CuAu-ordered Ga2PAs (space group P-4m2) | PBE | V/N 22.2 A^3/atom
Nb₂CN (space group No. 47), ordered variant in P4/mmm | r2SCAN (remark: doubtful: it includes the strain energy of another functional's geometry) | ΔE relative to the Pmm2 configuration 21.63 meV atom⁻¹
Pd6Ge2Si (space group P-6) | revPBE | density of electronic states g(E) within roughly 0.2 eV on either side of the Fermi level 0.219 states/eV per atom
AsVSe₄ (space group No. 187) | PBE+D3(BJ) | net magnetic moment μ 0.16 μB per atom
tetradymite-type Sb₂SeTe₂, under uniaxial strain of +2.25% in the [11-20] direction | SevenNet-0+D3(BJ) (machine-learned potential) | V/N 30.0 A^3/atom [measured: unstrained Sb2SeTe2 (R-3m): volume = 30.32 Å³/atom (302 K, diffraction)]
GeSi₅N₈ (space group No. 166), +1.5% biaxial strain in (0001), no Poisson relaxation | GFN1-xTB (tight binding) | E_strain 7.375 meV atom⁻¹ | mean in-plane normal stress in the tension-positive convention 8.237 GPa
CaFe₂PAs (space group No. 107) | LDA | density of electronic states g(E) within roughly 0.2 eV on either side of the Fermi level 0.443 states/eV per atom
MnFe₂Ni₂ (space group No. 123), under uniaxial strain of -0.75% in the [001] direction | PBE (remark: doubtful) | V/N 11.2 A^3/atom
lithium aluminum ditelluride (LiAlTe₂) (space group No. 122) | PBEsol | effective mass of electrons 0.38 m0
CsKMgSe₂ (space group No. 115), under an applied pressure of 3 GPa | r2SCAN | volumetric strain -8.955 %
Bi₄SeTe₅ (space group No. 8) | PET-MAD-S 1.6 (machine-learned potential) (remark: doubtful: it includes the strain energy of another functional's geometry) | formation energy -0.20 eV per atom
TlTaO₄ (space group No. 36), biaxial ε∥ = -1.6%, (001) plane | PBE | theoretical energy band gap 1.04 eV
Ti₃Ag (space group No. 223) | r2SCAN (remark: doubtful: the average over energy may be far from the value at the Fermi level itself, and can even change the other way) | density of electronic states g(E) within roughly 0.2 eV on either side of the Fermi level 1.106 states/eV per atom
molybdenum monoarsenide (MoAs) (space group No. 109) | MS2 | density of electronic states g(E) within roughly 0.2 eV on either side of the Fermi level 0.644 states/eV per atom | Fermi-surface average of vF 3.667 10⁵ m/s
Lu₂ScCd₉ (space group No. 164) | PBEsol (remark: doubtful: it includes the strain energy of another functional's geometry) | formation energy -0.19 eV per atom
La₂Ir₂Ga₃Sb₃ (space group No. 8), biaxial ε∥ = +1%, (001) plane | vdW-DF-cx | theoretical energy band gap 0.00 eV
SmCo₉Si₂ (space group No. 141) | PBE | formation energy -0.30 eV per atom
YSi2 (space group P6/mmm) | rSCAN | density of electronic states g(E) within roughly 0.2 eV on either side of the Fermi level 0.576 states/eV per atom
InScO₃ (space group No. 156), biaxial ε∥ = +2.4%, (11-20) plane | PBEsol | effective mass of electrons 0.33 m0
Sr₃Ti₂SnO₉ (space group No. 123) | rigid-ion Morse (force field) | G_VRH 96.05 GPa | modulus of elasticity (Hill average) 240.9 GPa | elastic stiffness c11 265.4 GPa | elastic stiffness c12 109.0 GPa | elastic stiffness c13 112.2 GPa | elastic stiffness c33 272.1 GPa
Ba4BiSb (space group I4mm), -3% biaxial strain in the (001) plane | PBEsol (remark: doubtful) | density of electronic states g(E) within roughly 0.2 eV on either side of the Fermi level 0.731 states/eV per atom
InSb₃Se₂Te₄ (space group No. 6) | PBE+D3(BJ) | V/N 29.2 A^3/atom
cerium monosulfide (CeS) (space group No. 225) | PBE | V/N 23.0 A^3/atom [measured: volume = 24.11 Å³/atom (diffraction)]
Zr4S5Te3 (space group Pm) | SevenNet-0 (machine-learned potential) (remark: doubtful: it includes the strain energy of another functional's geometry) | formation energy -1.26 eV per atom